We ran PBE on AlGa5P3As3 (space group P3m1, no. 156) (under 4.5 GPa pressure) and found that its volume is 21.0 Å³ per atom. We ran MACE-MPA-0 (machine-learned potential) on MgZnGe2O6 (space group R3) and found that its volume is 10.2 Å³ per atom. When InGaAsBi (space group Pmm2, no. 25) is calculated with PET-OMAD-S (machine-learned potential), the volume is 29.8 Å³ per atom. We ran MACE-MPA-0 (machine-learned potential) on KLaRu2O6 (space group P4/mmm, no. 123) and found that its volume is 12.7 Å³ per atom. We ran MACE-MPA-0 (machine-learned potential) on La3Sc (space group Imm2, no. 44) and found that its volume is 33.8 Å³ per atom. We ran PBE on Si2GeO6 (space group C2) and found that its volume is 13.6 Å³ per atom. When Hf2WMo3N6 (space group P3m1, no. 156) is calculated with r²SCAN, the volume is 10.6 Å³ per atom. When tetragonal TBCCO-2201 (under uniaxial strain of +4.5% in the [110] direction) is calculated with PET-MAD-S 1.6 (machine-learned potential), the volume is 16.3 Å³ per atom. Experimentally, unstrained Tl2Ba2CuO6 (Cmce) has a volume of 15.87 Å³/atom (diffraction). We ran PET-MAD-S 1.6 (machine-learned potential) on Ti2ZrC3 (space group P-3m1, no. 164) and found that its volume is 11.2 Å³ per atom. When NaAuC2N2 (space group R-3) is calculated with r2SCAN+rVV10, the volume is 16.6 Å³ per atom. When orthorhombic ruthenium diboride (under uniaxial strain of -1.6% in the [100] direction) is calculated with PET-MAD-S 1.6 (machine-learned potential), the volume is 8.9 Å³ per atom. In the lab, unstrained RuB2 (Pmmn) shows a volume of 8.97 Å³/atom (diffraction). When BePbAs2 (space group R3m) (-3.6% uniaxial strain along [11-20]) is calculated with PBE, the volume is 23.6 Å³ per atom.